{"formula": "tetragonal Mg4VO5", "sg": "I4/m", "xc": "LDA (VWN)", "remark": "not the ground state", "net spin moment [μ_B/atom]": 0.30}
{"formula": "L12 FePt3", "sg": "Pm-3m", "case": "+3% axial strain along [110] at fixed cross-section", "observed": "unstrained FePt3 (disordered fcc, Fm-3m): saturation moment per atom 1 μB (disordered by cold working, low temperature)", "xc": "AM05", "remark": "not the ground state", "net spin moment [μ_B/atom]": 1.09}
{"formula": "Mn2InAl", "sg": "P4/mmm", "case": "on the lattice of Mn2InGa", "xc": "PBEsol+SOC", "net spin moment [μ_B/atom]": 1.21}
{"formula": "hexagonal NdCuSi", "sg": "P6_3/mmc", "xc": "r²SCAN", "net spin moment [μ_B/atom]": 1.03}
{"formula": "orthorhombic ordered Fe2Sb0.5As0.5", "sg": "Imma", "xc": "GGA-PBEsol", "net spin moment [μ_B/atom]": 1.36}
{"formula": "orthorhombic CuGeO3", "sg": "Pmma", "case": "+1% biaxial strain in the (001) plane, other dimensions held", "xc": "MGGAC", "remark": "not the ground state", "net spin moment [μ_B/atom]": 0.20}
{"formula": "orthorhombic Mn5Ga", "sg": "Cmmm", "xc": "N12", "net spin moment [μ_B/atom]": 0.60}
{"formula": "tetragonal LiRh2NiC", "sg": "P4/mmm", "case": "cell parameters taken from MgRh2NiC", "xc": "r²SCAN", "net spin moment [μ_B/atom]": 0.15}
{"formula": "tetragonal BaMn2Sb2", "sg": "I4/mmm", "case": "+3% axial strain along [100] at fixed cross-section", "xc": "vdW-DF-C09", "remark": "not the ground state", "net spin moment [μ_B/atom]": 1.46}
{"formula": "monoclinic ZrVS4", "sg": "P2/m", "xc": "rVV10", "net spin moment [μ_B/atom]": 0.17}
{"formula": "orthorhombic MgNiO2", "sg": "Pmmm", "case": "uniaxially strained by -3% along [001]", "xc": "r²SCAN", "net spin moment [μ_B/atom]": 0.00}
{"formula": "Re2MoS4Se2", "sg": "P-6m2", "xc": "r2SCAN+D3(BJ)", "net spin moment [μ_B/atom]": 0.16}
{"formula": "trigonal TiMnTe4", "sg": "P-3m1", "case": "at p = 1.5 GPa", "xc": "HISS", "net spin moment [μ_B/atom]": 0.52}
{"formula": "Ta4TiCN4", "sg": "P3m1", "xc": "r²SCAN", "net spin moment [μ_B/atom]": 0.05}
{"formula": "VSeBr", "sg": "P21/m", "xc": "r2SCAN+D3(BJ)", "net spin moment [μ_B/atom]": 0.67}
{"formula": "triclinic TiAgF6", "sg": "P-1", "xc": "r²SCAN", "net spin moment [μ_B/atom]": 0.12}
{"formula": "orthorhombic Co4AlIn2Ge", "sg": "Pmmm", "xc": "r2SCAN+rVV10", "net spin moment [μ_B/atom]": 0.34}
{"formula": "tetragonal FePd", "sg": "I4_1/amd", "case": "(001) plane strained biaxially by +1%", "observed": "unstrained FePd (disordered fcc, Fm-3m): saturation moment per atom 1.5 μB (298 K, atomically disordered)", "xc": "OFR2", "net spin moment [μ_B/atom]": 1.66}
{"formula": "Zr2VAl3", "sg": "R-3m", "case": "+1.2% uniaxial strain along [0001]", "xc": "r²SCAN", "net spin moment [μ_B/atom]": 0.22}
{"formula": "orthorhombic FeB", "sg": "Cmcm", "case": "under +6.75% shear between [100] and [001]", "observed": "unstrained FeB (Pnma): saturation moment per atom 0.56 μB (extrapolated to 0 K)", "xc": "rVV10+SOC", "net spin moment [μ_B/atom]": 0.72}
{"formula": "NaDyS2", "sg": "R-3m", "case": "-2% biaxial strain in the (11-20) plane", "xc": "GGA-PBEsol", "net spin moment [μ_B/atom]": 1.25}
{"formula": "monoclinic CrGaV2O8", "sg": "C2/m", "xc": "B3PW91", "net spin moment [μ_B/atom]": 0.25}
{"formula": "rhombohedral V2SSeTe2", "sg": "R3m", "case": "cell parameters taken from Zr2SSeTe2", "xc": "LDA", "net spin moment [μ_B/atom]": 0.34}
{"formula": "hexagonal CrSnO2", "sg": "P6_3/mmc", "case": "(11-20) plane strained biaxially by +1.5%, remaining dimensions unchanged", "xc": "LDA", "net spin moment [μ_B/atom]": 0.73}
{"formula": "PtNiSi", "sg": "F-43m", "case": "on the lattice of PtPdSi", "xc": "GGA-PBEsol", "remark": "doubtful", "net spin moment [μ_B/atom]": 0.00}
{"formula": "tetragonal MnZn3Te4", "sg": "P-42m", "case": "(110) plane strained biaxially by -0.8%", "xc": "LDA", "net spin moment [μ_B/atom]": 0.00}
{"formula": "L21 Co2FeAl", "case": "uniaxially strained by -1.2% along [001]", "observed": "unstrained Co2FeAl (Fm-3m): saturation moment per atom 1.175 μB (polycrystal, 10 K, M-H loop)", "xc": "LDA", "net spin moment [μ_B/atom]": 1.18}
{"formula": "trigonal YIrCoO6", "sg": "P312", "xc": "HSE", "remark": "not the ground state", "net spin moment [μ_B/atom]": 0.33}
{"formula": "tetragonal Y3Co2Ga", "sg": "P4/mmm", "case": "(001) plane strained biaxially by -2.25%", "xc": "r²SCAN", "net spin moment [μ_B/atom]": 0.21}
{"formula": "rhombohedral RbFeF6", "sg": "R-3m", "xc": "SCAN", "net spin moment [μ_B/atom]": 0.38}
{"formula": "fct FePt", "observed": "net moment 1.7 μB/atom", "xc": "HSE", "net spin moment [μ_B/atom]": 1.87}
{"formula": "tetragonal Hf2Zr2VMoNi2", "sg": "I4mm", "xc": "GGA-PBEsol", "net spin moment [μ_B/atom]": 0.06}